First-principles data

We ran r2SCAN+D3(BJ)-ATM+SOC on RhAgKRbH6 [P3m1] and found that its cell volume per atom is 15.3 Å^3/atom.
When WMoCSi [Pmm2] is calculated with DFT (PBEsol), the lowest optical-branch frequency at the BZ center (negative for an imaginary mode) is 116.4 cm^-1.
When NaAg3ZrSe4 [P-43m] (+1% biaxial strain in the (111) plane) is calculated with M08-HX, the computed energy gap is 4.32 eV.
We ran DFT (PBEsol) on PbSrBa2Te3S [Pm] and found that its direction-averaged optical dielectric constant is 7.565 and its static refractive index n(0) averaged over directions is 2.751.
When Ba3OTe2 [P-3m1] is calculated with hybrid DFT (HSE06), the E_f is -2.03 eV/atom.
As measured, InS (Pnnm) has a density of 5.18 g/cm³. We ran r2SCAN+D3(BJ) on InS [P-6m2] and found that its D_calc is 4.620 g cm⁻³, its average nearest-neighbor distance ⟨dNN⟩ is 2.521 Å, its lattice constant a is 3.872 Å, its c-axis length is 16.27 Å and its average S-site bond length (3 nearest neighbors) is 2.521 Å.
When WGe2 [I4/mmm] (-0.5% uniaxial strain along [110]) is calculated with SCAN, the D(E) averaged from about 0.2 eV below to about 0.2 eV above EF is 0.184 states/eV per atom and the mean carrier speed at the Fermi energy is 4.792 10⁵ m/s.
Experiment gives HgSe (F-43m) a volume of 27.98 Å³/atom (diffraction). When HgSe [R3m] is calculated with rev-vdW-DF2, the cell volume per atom is 30.7 Å^3/atom.